Crystal & Space group & measured & Functional & Remark & Result \\
\hline
WSeS (tungsten sulfide selenide) & P-3m1 & WSeS (alloy, P63/mmc): optical gap = 1.77 eV (1 layer, micro-photoluminescence peak) & HSE06 & - & calculated smallest direct gap 1.20 eV \\
PbGa2O5 & P21/c & - & HSE06 & - & calculated smallest direct gap 2.29 eV; density ρ 6.98 g/cm³; formation energy with respect to competing phases 75 meV/atom \\
SrO$_2$ (strontium dioxide) & Pa-3 & - & HSE06 & - & calculated smallest direct gap 5.20 eV \\
ordered In$_{0.5}$Al$_{0.5}$BO$_3$ & R-3 & - & HSE06 & - & calculated smallest direct gap 6.06 eV; calculated SOC-corrected band gap 6.00 eV \\
MgBeTi2V2O8 & C2221 & - & r2SCANh & - & calculated smallest direct gap 2.02 eV; density ρ 4.37 g/cm³ \\
ErCl$_3$ (erbium trichloride) & C2/m & - & HSE06 & 4f levels left out & calculated smallest direct gap 6.16 eV \\
AlBS$_3$ & Cc & - & HSE06 & - & calculated smallest direct gap 3.80 eV \\
KYHf$_3$CN$_4$ & R-3m & - & HSE06 & - & calculated smallest direct gap 1.62 eV \\
PtSbAs & P2$_1$3 & - & HSE06 & - & calculated smallest direct gap 0.78 eV \\
Mg$_2$BeP$_2$ & P3m1 & - & HSE06 & - & calculated smallest direct gap 2.71 eV; density ρ 2.24 g/cm³; formation energy with respect to competing phases 97 meV/atom \\
BaPbZrPoO$_6$ & C2/c & - & HSE06 & - & calculated smallest direct gap 3.17 eV; density ρ 7.97 g/cm³; formation energy with respect to competing phases 77 meV/atom \\
FrPbF$_3$ & R3m & - & HSE06 & - & calculated smallest direct gap 4.25 eV \\
defect pyrochlore thallium metaniobate & - & - & r2SCANh & - & calculated smallest direct gap 2.01 eV; calculated SOC-corrected band gap 0.99 eV; density ρ 7.61 g/cm³; formation energy with respect to competing phases 11 meV/atom \\
ordered MgGaSbTe$_{0.5}$Se$_{0.5}$ & Pm & - & HSE06 & - & calculated smallest direct gap 1.65 eV \\
ordered Hg$_{0.5}$Cd$_{0.5}$As$_{0.5}$P$_{1.5}$ & C2 & - & HSE06 & - & calculated smallest direct gap 0.95 eV \\
KV4O8 & I4/m & - & HSE06 & - & calculated smallest direct gap 1.78 eV; density ρ 4.25 g/cm³; formation energy with respect to competing phases 24 meV/atom \\
Al$_2$Rh$_4$O$_9$ & P321 & - & HSE06 & - & calculated smallest direct gap 3.14 eV; calculated SOC-corrected band gap 3.09 eV; density ρ 6.88 g/cm³; formation energy with respect to competing phases 60 meV/atom \\
AlMoO$_3$ & P2$_1$/m & - & r2SCAN+U & - & calculated smallest direct gap 3.51 eV; calculated SOC-corrected band gap 3.44 eV \\
ordered HgTa$_{0.5}$Nb$_{0.5}$HS$_2$ & P-6m2 & - & HSE06 & - & calculated smallest direct gap 0.55 eV \\
TmAgGeTe$_3$ & P3m1 & - & HSE06 & 4f levels left out & calculated smallest direct gap 1.81 eV; calculated SOC-corrected band gap 0.95 eV \\
LaZrTaO6 & P312 & - & PBE0 & - & calculated smallest direct gap 6.71 eV; calculated SOC-corrected band gap 6.65 eV; density ρ 6.51 g/cm³; formation energy with respect to competing phases 41 meV/atom \\
Mn$_7$Sb$_2$S$_{10}$ & C2/m & - & HSE06 & - & calculated smallest direct gap 2.00 eV \\
Ga$_2$Al$_3$SeI$_9$ & P1 & - & HSE06 & - & calculated smallest direct gap 4.10 eV \\
(SF$_3$)(BF$_4$) (trifluorosulfonium tetrafluoroborate) & Pnma & - & HSE06+D3 & - & calculated smallest direct gap 7.63 eV; density ρ 2.38 g/cm³ \\
Ca$_2$LaInTe$_4$ & Cmmm & - & r2SCAN & - & calculated smallest direct gap 1.25 eV \\
Re$_4$Os$_4$Ge$_3$Si$_{10}$ & C2/c & - & HSE06 & - & calculated smallest direct gap 0.77 eV \\
Ir2Si3Te3 & R-3 & - & HSE06 & - & calculated smallest direct gap 1.75 eV; calculated SOC-corrected band gap 1.48 eV \\
PdSeS & Cc & PdSeS (alloy, Pbca): band gap = 0.65 eV & HSE06 & - & calculated smallest direct gap 1.11 eV \\
Zn2NOF5 & P31m & - & HSE06+D3 & - & calculated smallest direct gap 3.45 eV; density ρ 3.47 g/cm³; formation energy with respect to competing phases 96 meV/atom \\
SrCaMg$_4$BiSb$_3$ & P2$_1$/m & - & HSE06 & - & calculated smallest direct gap 1.22 eV \\
In$_2$Se$_3$ (indium sesquiselenide) & P2$_1$ & In2Se3 (phase not stated): smallest direct gap = 1.42 eV (direct) & HSE06 & - & calculated smallest direct gap 1.63 eV \\
CuCdAuSiTe4 & P222 & - & HSE06+D3 & - & calculated smallest direct gap 0.40 eV; density ρ 6.29 g/cm³; formation energy with respect to competing phases 225 meV/atom \\